First-principles data

Q: What does vdW-DF-C09 give for B2NP (No. 122) ((110) in-plane biaxial strain of +1.5%, no out-of-plane cell relaxation)?
A: The m_e* is 0.34 m_e.

As measured, unstrained NiAs2 (β, rammelsbergite, marcasite type, Pnnm) has a band gap of 0.05 eV (ceramic, approximate thermal gap from 400-500 K data, sintered sample, resistivity versus temperature).
Q: What does DFT (PBE) give for NiAs2 (No. 205) (in the PtAs2 lattice)?
A: The calculated band gap E_g is 0.0 eV.

Q: What does DFT (PBEsol) give for 2H-SiC (No. 186) ((10-10) in-plane biaxial strain of -2.25%, no out-of-plane cell relaxation)?
A: The strain energy E_s is 19.99 meV atom⁻¹ and the avg. in-plane stress (+ = tension) is -14.29 GPa.

In experiments on Zr0.5Nb0.5C (alloy, Fm-3m), the Young's modulus is 451 GPa (before irradiation).
Task: estimate the DFT (PBEsol) result for ZrNbC2 (No. 59) (m/n superlattice, m = 2, n = 2).
Answer: electronic DOS in a window of about ±0.4 eV centered on the Fermi energy 0.311 states/eV per atom, VRH shear modulus G 196.9 GPa, aggregate Young's modulus Y (VRH) 477.6 GPa, Poisson's ratio (Voigt–Reuss–Hill average) 0.213, polycrystalline P-wave velocity 8.588 km s⁻¹ and isotropic aggregate V_S 5.185 km s⁻¹

In experiments on AgBr (Fm-3m), the Poisson's ratio is 0.401 (isotropic-solid value), the longitudinal speed of sound is 3.06 km/s (low temperature, LA phonon velocity near zone centre) and the Debye temperature is 140 K (calorimetric, Debye fit near T = 0.3 theta).
Task: estimate the DFT (PBEsol) result for bromargyrite (AgBr).
Answer: Poisson's ratio (Voigt–Reuss–Hill average) 0.406, polycrystalline P-wave velocity 3.124 km s⁻¹, isotropic aggregate V_S 1.245 km s⁻¹ and Debye temperature derived from elastic moduli 148.0 K

Task: estimate the PW91 result for Cd2HgSSe2 (I-4m2) (remark: doubtful: it includes the strain energy of another functional's geometry).
Answer: formation energy per atom -0.5 eV/atom

Task: estimate the vdW-DF-C09 result for Ti2Ga (P63/mmc).
Answer: electronic DOS in a window of about ±0.2 eV centered on the Fermi energy 1.158 states/eV per atom

In experiments on AlAs (F-43m), the highest zone-centre phonon is 363 cm⁻¹ (zinc blende, Raman).
Q: What does DFT-LDA give for zinc-blende AlAs (remark: without LO-TO splitting)?
A: The highest Γ-point phonon frequency is 359 cm-1.